Simulation summary

With PBEsol, we obtain for Ni<sub>5</sub>Pd<sub>2</sub>Fe<sub>2</sub> in C2/m a lattice constant a of 10.76 Å, a lattice constant b of 3.571 Å, a lattice constant c of 5.741 Å, a density of 9.801 g/cm³, a mean distance to the nearest neighbour of 2.463 Å and a β of the conventional cell of 108.3 °.
Calculations on VInCd<sub>2</sub>As<sub>4</sub> in I-4 (+0.75% biaxial strain in the (001) plane) with r2SCAN yield a lattice constant a of 6.076 Å, a lattice constant c of 11.46 Å, a density of 5.419 g/cm³, a mean distance to the nearest neighbour of 2.471 Å, a shortest distance from Cd to its first shell of neighbours of 2.665 Å and a longest distance from Cd to its first shell of neighbours of 2.689 Å.
With r2SCAN+D3(BJ), we obtain for Zr<sub>2</sub>HfS<sub>2</sub>Te<sub>3</sub>Se in P1 (Cm order with 44% unlike pairs) a lattice constant a of 3.815 Å, a lattice constant b of 7.482 Å, a lattice constant c of 9.559 Å, a density of 5.895 g/cm³ and a mean distance to the nearest neighbour of 2.676 Å.
With r2SCAN, we obtain for Cd<sub>2</sub>Ge<sub>3</sub>O<sub>8</sub> in C2/m a lattice constant a of 10.90 Å, a lattice constant b of 5.856 Å, a lattice constant c of 4.948 Å, a density of 6.365 g/cm³, a mean distance to the nearest neighbour of 1.935 Å and a β of the conventional cell of 109.5 °.
Calculations on MnNaO<sub>2</sub> in P2/c (-0.75% uniaxial strain along [001]) with PBEsol yield a lattice constant a of 2.832 Å, a lattice constant b of 6.300 Å, a lattice constant c of 5.498 Å, a density of 4.311 g/cm³, a mean distance to the nearest neighbour of 2.014 Å and a shortest distance from Mn to its first shell of neighbours of 1.904 Å. Experimentally, unstrained MnNaO2 (β, Pmmn) has a density of 4.2 g/cm³.
Calculations on C<sub>26</sub>H<sub>12</sub>Br<sub>4</sub>GaS<sub>14</sub> in P2<sub>1</sub>/m (+1.6% biaxial strain in the (001) plane) with r2SCAN+D3(BJ) yield a lattice constant a of 7.112 Å, a lattice constant b of 35.91 Å, a lattice constant c of 7.596 Å, a density of 2.093 g/cm³, a mean distance to the nearest neighbour of 1.425 Å and a shortest distance from Br to its first shell of neighbours of 2.333 Å. When C26H12Br4GaS14 (P21/m) is measured, a = 7.073, b = 35.602, c = 7.661 Å (single crystal, 298.1 K, single-crystal X-ray diffraction, on the paper's own axes).
Calculations on Mn<sub>6</sub>CrTi<sub>5</sub> in Immm (+3% uniaxial strain along [010]) with r2SCAN yield a lattice constant a of 4.126 Å, a lattice constant b of 6.046 Å, a lattice constant c of 12.31 Å, a density of 6.713 g/cm³, a mean distance to the nearest neighbour of 2.504 Å and a shortest distance from Ti to its first shell of neighbours of 2.501 Å.
Calculations on Pt<sub>2</sub>SnS<sub>3</sub>Se<sub>3</sub> in P3m1 (-1.6% biaxial strain in the (0001) plane) with HSE06+D3 yield a lattice constant a of 3.586 Å, a lattice constant c of 17.11 Å, a density of 7.338 g/cm³, a mean distance to the nearest neighbour of 2.480 Å, a shortest distance from Sn to its first shell of neighbours of 2.638 Å and a longest distance from Sn to its first shell of neighbours of 2.642 Å.
Calculations on A15 IrCr<sub>3</sub> (at 5 GPa) with r2SCAN yield a lattice constant a of 4.581 Å, a density of 12.03 g/cm³, a mean distance to the nearest neighbour of 2.358 Å, a shortest distance from Ir to its first shell of neighbours of 2.561 Å, a longest distance from Ir to its first shell of neighbours of 2.561 Å and a change in volume of -1.572 %. When IrCr3 (A15, Pm-3n) at ambient pressure is measured, a = 4.678 Å.
With HSE06, we obtain for Cu<sub>2</sub>K<sub>4</sub>AsSb in Amm2 (-1% uniaxial strain along [100]) a lattice constant a of 6.112 Å, a lattice constant b of 10.36 Å, a lattice constant c of 7.784 Å, a density of 3.236 g/cm³, a mean distance to the nearest neighbour of 2.906 Å and a shortest distance from Sb to its first shell of neighbours of 2.529 Å.
With PBEsol, we obtain for Ni<sub>3</sub>Pt<sub>2</sub>Rh<sub>3</sub>Fe<sub>8</sub> in Amm2 a lattice constant a of 2.614 Å, a lattice constant b of 5.204 Å, a lattice constant c of 28.65 Å, a density of 11.26 g/cm³ and a mean distance to the nearest neighbour of 2.532 Å.
With r2SCAN, we obtain for Rh3Ni2Cu in P3m1 a lattice constant a of 2.644 Å, a lattice constant c of 12.55 Å, a density of 10.71 g/cm³ and a mean distance to the nearest neighbour of 2.556 Å.
Calculations on V<sub>3</sub>CrP<sub>4</sub> in Pm (-2% biaxial strain in the (001) plane) with r2SCAN yield a lattice constant a of 5.327 Å, a lattice constant b of 3.091 Å, a lattice constant c of 6.139 Å, a density of 5.399 g/cm³, a mean distance to the nearest neighbour of 2.314 Å and a shortest distance from P to its first shell of neighbours of 2.293 Å.
Calculations on Sn<sub>2</sub>Pb<sub>2</sub>STe<sub>3</sub> in Pmmm with r2SCAN yield a lattice constant a of 4.475 Å, a lattice constant b of 6.343 Å, a lattice constant c of 8.960 Å, a density of 6.965 g/cm³ and a mean distance to the nearest neighbour of 3.116 Å.
Calculations on LaInS2 in R-3m (at 1 GPa) with HSE06 yield a lattice constant a of 4.215 Å, a lattice constant c of 22.13 Å, a density of 4.649 g/cm³, a mean distance to the nearest neighbour of 2.973 Å, a shortest distance from In to its first shell of neighbours of 3.243 Å and a longest distance from In to its first shell of neighbours of 3.243 Å.
Calculations on TiMo3SSe7 in Cm (at 2 GPa) with r2SCAN+D3(BJ) yield a lattice constant a of 25.50 Å, a lattice constant b of 3.296 Å, a lattice constant c of 5.745 Å, a density of 6.499 g/cm³, a mean distance to the nearest neighbour of 2.486 Å and a shortest distance from Se to its first shell of neighbours of 2.515 Å.
With r2SCAN+D3(BJ), we obtain for C16H6S6 in C2/c (at 1.5 GPa) a lattice constant a of 33.10 Å, a lattice constant b of 3.704 Å, a lattice constant c of 10.77 Å, a density of 2.003 g/cm³, a mean distance to the nearest neighbour of 1.330 Å and a shortest distance from H to its first shell of neighbours of 1.077 Å. Measurements on C16H6S6 (C2/c) find a = 33.689, b = 3.883, c = 11.105 Å (160 K, X-ray diffraction, on the paper's own axes).
With r2SCAN, we obtain for W<sub>2</sub>NbCN<sub>2</sub> in Amm2 (-2% uniaxial strain along [100]) a lattice constant a of 2.789 Å, a lattice constant b of 2.930 Å, a lattice constant c of 15.23 Å, a density of 13.36 g/cm³, a mean distance to the nearest neighbour of 2.183 Å and a shortest distance from N to its first shell of neighbours of 2.182 Å.
With PBEsol, we obtain for B19 TiAu in Pmma (at 10 GPa) a lattice constant a of 4.536 Å, a lattice constant b of 2.774 Å, a lattice constant c of 4.871 Å, a density of 13.27 g/cm³, a mean distance to the nearest neighbour of 2.749 Å and a shortest distance from Ti to its first shell of neighbours of 2.749 Å. When TiAu (Pmma) is measured, a = 4.6, b = 2.93, c = 4.85 Å (powder, X-ray diffraction, on the paper's own axes).
Calculations on GaNiSe<sub>2</sub> in P-4m2 (at 1.5 GPa) with r2SCAN yield a lattice constant a of 3.804 Å, a lattice constant c of 5.651 Å, a density of 5.816 g/cm³, a mean distance to the nearest neighbour of 2.337 Å, a shortest distance from Ga to its first shell of neighbours of 2.438 Å and a longest distance from Ga to its first shell of neighbours of 2.438 Å.
Calculations on CuCo2CrO4 in C2/m (+0.8% biaxial strain in the (001) plane) with PBEsol yield a lattice constant a of 11.57 Å, a lattice constant b of 2.870 Å, a lattice constant c of 4.890 Å, a density of 6.160 g/cm³, a mean distance to the nearest neighbour of 1.890 Å and a shortest distance from Cu to its first shell of neighbours of 1.883 Å.
With r2SCAN, we obtain for CuPtCo<sub>3</sub> in R3m (at 5 GPa) a lattice constant a of 2.578 Å, a lattice constant c of 31.04 Å, a density of 12.14 g/cm³, a mean distance to the nearest neighbour of 2.480 Å, a shortest distance from Cu to its first shell of neighbours of 2.514 Å and a longest distance from Cu to its first shell of neighbours of 2.578 Å.
Calculations on SeOH2 in Pca21 (at 6 GPa) with HSE06+D3 yield a lattice constant a of 4.055 Å, a lattice constant b of 6.593 Å, a lattice constant c of 5.989 Å, a density of 4.023 g/cm³, a mean distance to the nearest neighbour of 1.235 Å and a shortest distance from Se to its first shell of neighbours of 1.482 Å.
Calculations on Ga<sub>4</sub>ZnMnO<sub>8</sub> in F-43m (+2% biaxial strain in the (111) plane) with r2SCAN yield a lattice constant a of 8.476 Å, a density of 5.756 g/cm³, a mean distance to the nearest neighbour of 2.006 Å, a shortest distance from Zn to its first shell of neighbours of 1.986 Å, a longest distance from Zn to its first shell of neighbours of 2.021 Å and a strain normal to the (111) plane of -1.489 %.
With r2SCAN, we obtain for Bi<sub>2</sub>NiMn<sub>6</sub> in P-62m a lattice constant a of 7.509 Å, a lattice constant c of 3.446 Å, a density of 7.956 g/cm³, a mean distance to the nearest neighbour of 2.600 Å, a shortest distance from Mn to its first shell of neighbours of 2.469 Å and a longest distance from Mn to its first shell of neighbours of 2.548 Å.
With r2SCAN, we obtain for Ni<sub>7</sub>Nb<sub>2</sub> in C2/m a lattice constant a of 4.534 Å, a lattice constant b of 8.001 Å, a lattice constant c of 6.175 Å, a density of 9.270 g/cm³, a mean distance to the nearest neighbour of 2.380 Å and a β of the conventional cell of 107.4 °.
Calculations on Ba3Sr3Pb2SbGe3 in C2 (-2% biaxial strain in the (010) plane) with r2SCAN yield a lattice constant a of 10.10 Å, a lattice constant b of 12.43 Å, a lattice constant c of 6.636 Å, a density of 5.827 g/cm³, a mean distance to the nearest neighbour of 3.128 Å and a shortest distance from Ge to its first shell of neighbours of 2.857 Å.
Calculations on CdHg3S4 in R3m with r2SCAN yield a lattice constant a of 4.192 Å, a lattice constant c of 40.99 Å, a density of 6.728 g/cm³, a mean distance to the nearest neighbour of 2.563 Å, a shortest distance from S to its first shell of neighbours of 2.553 Å and a longest distance from S to its first shell of neighbours of 2.574 Å.
With PBEsol, we obtain for Zr2FeAl3 in P63/mmc (remark: not the ground state) a lattice constant a of 5.215 Å, a lattice constant c of 8.247 Å, a density of 5.458 g/cm³ and a mean distance to the nearest neighbour of 2.680 Å.
Calculations on Sn<sub>2</sub>Te<sub>3</sub> in R-3m (+3.6% biaxial strain in the (0001) plane) with r2SCAN+rVV10 yield a lattice constant a of 4.384 Å, a lattice constant c of 29.16 Å, a density of 6.364 g/cm³, a mean distance to the nearest neighbour of 3.026 Å, a shortest distance from Sn to its first shell of neighbours of 2.994 Å and a longest distance from Sn to its first shell of neighbours of 3.157 Å.
Calculations on C<sub>8</sub>H<sub>9</sub>NOS in P-1 (at 1.5 GPa) with HSE06+D3 yield a lattice constant a of 5.525 Å, a lattice constant b of 7.978 Å, a lattice constant c of 9.235 Å, a density of 1.539 g/cm³, a mean distance to the nearest neighbour of 1.145 Å and a shortest distance from S to its first shell of neighbours of 1.662 Å.
With r2SCAN, we obtain for Cu<sub>2</sub>Ni<sub>5</sub>Ti in I4/mmm (-0.8% biaxial strain in the (001) plane) a lattice constant a of 3.568 Å, a lattice constant c of 13.95 Å, a density of 8.760 g/cm³, a mean distance to the nearest neighbour of 2.486 Å, a shortest distance from Ti to its first shell of neighbours of 2.504 Å and a longest distance from Ti to its first shell of neighbours of 2.523 Å.